Measurements on CdS (P63mc) find a shear modulus of 15 GPa (hexagonal, polycrystal, 293 K), a Young's modulus of 45 GPa, a C11 of 84.3 GPa (wurtzite), a C12 of 52.08 GPa (hexagonal, single crystal, 298 K), a C13 of 46.3 GPa (wurtzite) and a C33 of 94.4 GPa. Stillinger-Weber (force field) predicts that greenockite (CdS) has a G_VRH of 41.72 GPa, a polycrystalline Young's modulus (Hill) of 101.9 GPa, an elastic tensor component C11 of 118.8 GPa, an elastic tensor component C12 of 34.38 GPa, an elastic tensor component C13 of 30.00 GPa and an elastic tensor component C33 of 123.2 GPa.

PBEsol predicts that alpha-CsPbBr3 (+3.6% shear strain between [110] and [001]) (remark: without LO-TO splitting) has a highest phonon wavenumber at q = 0 (without LO–TO splitting) of 104 cm^-1.

PBEsol predicts that InGa2P3 (indium gallium phosphide) (space group #119) has an atomic volume of 22 A^3/atom.

PBEsol gives MgHgS2 (space group R3m) (-2.4% biaxial strain in the (0001) plane) a ΔE vs. the undeformed cell of 8.494 meV atom⁻¹ and an average in-plane normal stress (+ tensile, − compressive) of -2.361 GPa.

LDA (VWN) gives Ti2N2ClBr (space group #25) a calculated Eg of 0.5 eV.

PBEsol gives InGaAl2N4 (indium gallium aluminum nitride) (space group #8) (-1.2% uniaxial strain along [010]) a cell length a of 11.91 Å, a b-axis length of 3.187 Å, a unit-cell edge length c of 5.627 Å, a D_calc of 5.185 g/cm^3, a mean NN distance of 1.925 Å and a shortest Ga nearest-neighbour distance of 1.921 Å.

PBE predicts that AlB2-type MgB2 (at 6 GPa) has a resistivity–mean free path product in the basal plane of 8.304 10⁻¹⁶ Ω m² and a ρ × λ parallel to the c axis of 10.04 10⁻¹⁶ Ω m².

PBE gives high quartz (SiO2) (+1.6% biaxial strain in the (11-20) plane, other dimensions held) a mean NN distance of 1.635 Å, a shortest Si nearest-neighbour distance of 1.633 Å and a maximum first-shell Si–neighbour separation r_max of 1.637 Å.

Experiment gives unstrained Cd4HgTe5 (alloy, F-43m) a band gap of 1.05 eV (300 K, optical transmission). HSE06@PBE predicts that Cd4HgTe5 (space group Imm2) (+1.5% uniaxial strain along [100], other dimensions held) has a calculated minimum direct band gap of 0.922 eV.

PBE+U predicts that NaB2VO6 (space group #31) has a formation energy per atom of -2.6 eV/atom.

PBEsol gives β-Si3N4 (+1.2% uniaxial strain along [1-100]) a hole eff. mass (directional harmonic avg.) of 1.026 m_e, a ΔE vs. the undeformed cell of 1.439 meV atom⁻¹ and an axial stress under uniaxial loading (tensile positive) of 3.805 GPa.

GLLB-SC gives ordered Sn0.5Ge0.5O2 (space group #31) (+1.5% uniaxial strain along [100], other dimensions held) a calculated Eg of 2.3 eV.

PBEsol gives FeB2N3 (space group #155) (spins ferromagnetic) an atomic volume of 9 A^3/atom.

PBEsol predicts that RhPtO4 (rhodium platinum oxide) (space group #47) (-1.2% biaxial strain in the (001) plane) has a density of states within about 0.4 eV of the Fermi energy of 0.556 states/eV per atom.

LDA predicts that SnC (space group P-6m2) has a lowest zone-centre optic mode frequency (negative when imaginary) of -185.6 cm^-1.

r²SCAN+D3(BJ) gives NaSr2LaTi4O12 (space group #111) (+0.8% biaxial strain in the (001) plane) a calculated Eg of 2.3 eV.

r2SCAN predicts that Tl2SiBrI5 (space group #107) has an atomic volume of 37 A^3/atom.

In experiments on unstrained HfAl2 (P63/mmc), a = 5.241, c = 8.674 Å (powder X-ray diffraction) and the density is 7.532 g/cm³ (X-ray). r2SCAN gives MgZn2-type HfAl2 (+1% biaxial strain in the (0001) plane) a cell length a of 5.274 Å, a unit-cell edge length c of 8.608 Å, a D_calc of 7.446 g/cm^3, a mean NN distance of 2.754 Å, a shortest Hf nearest-neighbour distance of 3.082 Å and a maximum first-shell Hf–neighbour separation r_max of 3.243 Å.

PBE+rVV10L predicts that SrCaMn2O6 (strontium calcium manganese oxide) (space group #123) (remark: not the ground state) has a net magnetization of 0.6 μ_B/atom.

EAM (force field) gives ordered W0.5Mo0.5Co3 (space group #187) (-0.5% biaxial strain in the (0001) plane) a ΔE vs. the undeformed cell of 0.696 meV atom⁻¹ and an average in-plane normal stress (+ tensile, − compressive) of -1.874 GPa.

WC predicts that K2PbSnF6 (space group P4/mmm) has a calculated minimum direct band gap of 2.013 eV.

PET-MAD-S 1.6 (machine-learned potential) gives ordered InP0.5As0.5 (space group #115) an elastic tensor component C44 of 37.04 GPa, a Poisson's ratio (Voigt–Reuss–Hill average) of 0.306, a HV (empirical estimate) of 4.057 GPa, a polycrystalline longitudinal sound velocity of 4.316 km s⁻¹, a vt (polycrystal) of 2.284 km s⁻¹ and a Debye temperature derived from elastic moduli of 253.2 K.

PET-MAD-S 1.6 (machine-learned potential) predicts that ordered Sn2.5Ge0.5C2 (space group #44) has a lowest zone-centre optic mode frequency (negative when imaginary) of 65.69 cm^-1.

GW (G0W0 from PBE) gives InGa3Al2P6 (space group Pm) (+1% uniaxial strain along [010]) a calculated Eg of 2.2 eV.

GW (G0W0 from LDA) gives ordered Hf0.5Zr0.5O2 (space group #115) (-1% biaxial strain in the (001) plane) a calculated Eg of 6.2 eV.

PBEsol gives InCrO3 (space group R3c) an electron effective mass of 0.37 m_e.

Experimentally, unstrained SiC (3C (zinc blende), F-43m) has a highest zone-centre phonon of 797.5 cm⁻¹ (292 K, FTIR reflectance). PBE+D3(BJ) predicts that 3C-SiC (-1.5% uniaxial strain along [001]) (remark: without LO-TO splitting) has a highest phonon wavenumber at q = 0 (without LO–TO splitting) of 803 cm^-1.

PBE gives ordered NiGe0.5Si0.5 (space group #25) (+2% uniaxial strain along [100], other dimensions held) a density of states within about 0.2 eV of the Fermi energy of 0.331 states/eV per atom, a Fermi-surface average of vF of 5.741 10⁵ m/s, a ΔE vs. the undeformed cell of 2.485 meV atom⁻¹ and an axial stress under uniaxial loading (tensile positive) of 2.963 GPa.

As measured, TiO2 (anatase, I41/amd) has an electron mass of 1 m_e (approximate). r2SCAN predicts that rutile TiO2 (space group #136) (remark: doubtful) has an electron effective mass of 0.88 m_e.

PBE+U gives LiCoAlF6 (lithium cobalt aluminum fluoride) (space group #163) a net magnetization of 0.0 μ_B/atom.

PBE+D3(BJ) gives Mo3ReS8 (molybdenum rhenium sulfide) (space group #187) an atomic volume of 17 A^3/atom.

r2SCAN predicts that β-Ag3VO4 has a hole eff. mass (directional harmonic avg.) of 1.518 m_e.